{"compound": "InTlP2", "space_group": "R3m", "system": "-1% biaxial strain in the (11-20) plane", "method": "PBE+D3", "calculated band gap Eg [eV]": 0.00}
{"compound": "1T-SnSe2", "method": "LDA", "calculated band gap Eg [eV]": 0.15, "measured": "band gap = 1.0 eV (1T layered hexagonal (trigonal), optical absorption)"}
{"compound": "IrRuSi4", "space_group": "R-3m", "system": "on the lattice of RuCoSi4", "method": "WC", "calculated band gap Eg [eV]": 0.00}
{"compound": "ordered AlAs0.5Sb0.5", "space_group": "P-4m2", "system": "+1% biaxial strain in the (001) plane", "method": "GGA-PBE", "calculated band gap Eg [eV]": 0.67}